Within r2SCAN+rVV10, terlinguaite (Hg2OCl) is found to have a volume per atom of 22.2 Å^3/atom. Experimentally, Hg2OCl (C2/c) has a volume of 20.13 Å³/atom (diffraction).
Within r2SCAN, IrSi64 (space group P-43m) is found to have a principal EFG component Vzz at the Ir site of 0.00 ×10²¹ V/m².
Within r2SCAN, Sc2La2Ge2C (space group I4/mmm) is found to have a volume per atom of 23.1 Å^3/atom.
Within r2SCAN+rVV10, Cu2HgSiTe2Se2 (space group C2) is found to have a bulk modulus of 62 GPa.
ZrY2CaN4 (space group P2/m) was studied in r2SCAN, where its E_form equals -1.78 eV atom⁻¹.
In2CoLa6 (space group C2/m) was studied in r2SCAN, where its wavelength of the dip in reflectivity equals 420 nm and its reflectance at the local minimum of the reflection spectrum equals 48 %.
AgY2Sb4 (space group P-4m2) was studied in r2SCAN+rVV10, where its bare intraband plasma frequency ħω_p equals 5.16 eV, its lowest principal unscreened plasma frequency equals 2.80 eV, its lowest plasmon energy equals 14.52 eV, its negative of the ratio of the real to the imaginary part of the permittivity at 633 nm equals 0.05, its solar absorptance of an opaque sample equals 42 % and its T_vis of a 10 nm film equals 39 %.
V4NiRh4 (space group I4/mmm) was studied in r2SCAN (remark: metallic, and in good metals electrons carry most of the heat), where its bulk-to-shear modulus ratio equals 2.90, its longitudinal elastic wave velocity (vl) equals 5.80 km/s, its transverse speed of sound equals 2.82 km/s, its average sound speed v_avg equals 3.17 km/s, its θD equals 399 K and its κph,min equals 1.1 W m⁻¹ K⁻¹.
ScPdNdSe3 (space group P21/m) was studied in HSE06 (remark: 4f levels left out), where its calculated band gap Eg equals 0.00 eV.
MnAgO2 (space group C2/m) was studied in r2SCAN, where its average manganese spin moment with its induced spin polarisation included equals 3.93 μ_B.
C8H6AgN3 (space group P21/c) was studied in r2SCAN+rVV10, where its 1s-projected electron count per H site in the occupied bands equals 0.7 and its occupied H 1s band center relative to the valence band maximum equals -6.92 eV.
CoNiCaF6 (space group P42nm) was studied in r2SCAN+U, where its separation of the two highest valence bands in the VBM spin channel equals 0.00 eV and its energy distance to the opposite-spin VBM equals 0.82 eV.
Within r2SCAN, GaTiNi2 (space group P63/mmc) is found to have an interband ε2 at 3 eV of 22 and an interband ε2 at 5 eV of 8.8.
russellite bismuth tungstate was studied in r2SCAN, where its 2p-projected electron count per O site in the occupied bands equals 4.9 and its occupied O 2p band center relative to the valence band maximum equals -2.63 eV.
Within r2SCAN+rVV10, FeAt2 (space group Ibam) is found to have a separation of the two highest valence bands in the VBM spin channel of 0.45 eV.
Within r2SCAN, Al2IrRhCo2Mn2 (space group P-4m2) is found to have an average Bader volume of Mn of 10.0 Å^3, an average Bader volume of Co of 13.5 Å^3, an average Bader volume of Rh of 20.5 Å^3, an average Bader volume of Ir of 23.1 Å^3 and an average Bader volume of Al of 5.3 Å^3.
Within r2SCAN, FeNi3Te4 (space group P-43m) is found to have a maximum spin moment within an atomic sphere of 2.91 μ_B.
Within HSE06, PaIBr3 (space group C2/m) is found to have a calculated smallest direct gap of 2.72 eV.
lanthanum gadolinium oxide (space group Pnma) was studied in r2SCAN shifted to the HSE06 gap, where its absorption threshold for vertical transitions at α = 1 μm⁻¹ equals 6.19 eV, its calculated blueshift of the absorption onset from the bandgap equals 0.06 eV, its absorption threshold for vertical transitions at α = 10 μm⁻¹ equals 6.32 eV, its direct absorption coefficient at 589 nm equals 0.00 per μm and its limiting efficiency of a 0.5-micrometre-thick solar cell based on the direct absorption spectrum equals 0.0 %.
Within r2SCAN, PtNiFe6 (space group Cmmm) is found to have a μ_0M_s of 2.19 T and a spin polarisation P(EF) of -49 %.
Fe4EuKP4 (space group P4/mmm) was studied in r2SCAN, where its volume per atom equals 17.9 Å^3/atom.
CaGe7N10 (space group Pc) was studied in r2SCAN, where its mean net atomic charge of Ca from Bader analysis equals 1.62 e, its mean net atomic charge of Ge from Bader analysis equals 2.15 e and its mean net atomic charge of N from Bader analysis equals -1.67 e.
Within r2SCAN, the 193Ir Mössbauer spectrum of ScTi2Ir2 (space group Cmcm) is found to have a mean IS (vs. metallic Ir) of 1.46 mm/s.
Within r2SCAN, AgAu2Zn8 (space group Immm) is found to have a N_4d(EF) of Ag in states/(eV·Ag atom) of 0.032, a N_5d(EF) of Au in states/(eV·Au atom) of 0.038 and a N_3d(EF) of Zn in states/(eV·Zn atom) of 0.004.